First-principles data

InN by SCAN => atomic volume 15.6 Å³ per atom; vs experiment: volume 15.39 Å³/atom (diffraction)
AuSiAs in F-43m by DFT-LDA => atomic volume 19.1 Å³ per atom
WMoO₆ in Pm, -2% biaxial strain in the (001) plane by rev-vdW-DF2 => atomic volume 12.6 Å³ per atom
Li6CSe in P-6m2, at 6 GPa by r²SCAN => atomic volume 11.8 Å³ per atom